Q: What does SevenNet-0 (machine-learned potential) give for Hf2CS MAX phase?
A: The formation energy is -1.39 eV/atom.

Task: estimate the r²SCAN result for TiTa2C2 (Immm, orthorhombic).
Answer: volume 12.7 Å³/atom

Task: estimate the DSH result for zinc blende magnesium telluride (-2.4% uniaxial deformation along [001]).
Answer: calculated smallest direct gap 3.668 eV
In experiments on unstrained MgTe (zincblende, F-43m), the band gap is 3.4 eV (direct, low temperature).

Task: estimate the SCAN+rVV10 result for Ba2Sc2O5 (P4/mmm, tetragonal).
Answer: volume 15.6 Å³/atom

Q: What does AM05 give for ordered Cd0.5Mg0.5S0.25Te0.75 (P3m1, trigonal)?
A: The hole mass (harmonic mean over directions) is 0.305 m_e.

Q: What does evGW0@r2SCAN give for cotunnite hafnium oxide (Pnma, orthorhombic) ((001) biaxial strain, ε = +1.2%)?
A: The calculated band gap is 5.00 eV.
Experiment gives unstrained HfO2 (phase not stated) a band gap of 5.93 eV.

Q: What does PBEsol+DMFT give for AlRhF6 (R-3, rhombohedral) (-1.5% uniaxial deformation along [1-100])?
A: The largest lasting moment of a d shell in the paramagnet is 0.042 μB and the largest instantaneous moment of a d shell is 0.777 μB.

Q: What does r²SCAN give for Mg4GeS5 (I4, tetragonal)?
A: The lowest optical phonon at the zone centre (negative if imaginary) is 96.41 cm⁻¹, the mean electronic relative permittivity is 7.232 and the long-wavelength refractive index (mean over directions) is 2.689.

Q: What does GGA-PBEsol give for gallium niobate (Pnc2, orthorhombic) (remark: doubtful)?
A: The mean electron effective mass is 1.48 m_e.

Task: estimate the GGA-PBEsol result for Ta2W2Ru (I4/mmm, tetragonal).
Answer: elastic constant C33 433.9 GPa, elastic constant C44 113.4 GPa, Drude plasma energy (mean over directions) 4.846 eV, Drude plasma energy (in the basal plane) 5.053 eV, Drude plasma energy (along c) 4.403 eV and resistivity times mean free path, ρλ (mean over directions) 10.70 10⁻¹⁶ Ω m²

Task: estimate the HSE result for ordered Mg0.5Zn0.5S0.5Se0.5 (Pmm2, orthorhombic) (under an applied pressure of 0.5 GPa).
Answer: calculated smallest direct gap 3.212 eV

Q: What does r²SCAN give for WTiS2Se2 (P3m1) (remark: doubtful: it includes the strain energy of another functional's geometry)?
A: The formation energy is -1.00 eV/atom.

Q: What does rev-vdW-DF2 give for tetradymite (Bi2Te2S) (under +2.4% shear between [11-20] and [0001])?
A: The lowest optical phonon at the zone centre (negative if imaginary) is 37.51 cm⁻¹.

Task: estimate the HISS result for ordered SrMg0.5Zn0.5 (P4/mmm, tetragonal) (under +3.38% shear between [100] and [001]).
Answer: calculated band gap 0.00 eV

Q: What does HSE give for CaPdRuSi2 (I-4m2, tetragonal)?
A: The volume is 16.8 Å³/atom.

Task: estimate the DD-RSH-CAM result for hexagonal boron nitride (+1% [11-20] uniaxial strain, lateral dimensions fixed).
Answer: calculated smallest direct gap 7.016 eV
In the lab, BN (hexagonal (layered), P63/mmc) shows a smallest direct gap of 6.42 eV (film, 300 K, photocurrent excitation spectroscopy).